In the lab, HfGeO4 (I41/a) shows a volume of 10.34 Å³/atom (diffraction). When hafnium germanate (space group C2/m) is calculated with GGA-PBEsol, the volume per atom is 12.8 Å³/atom.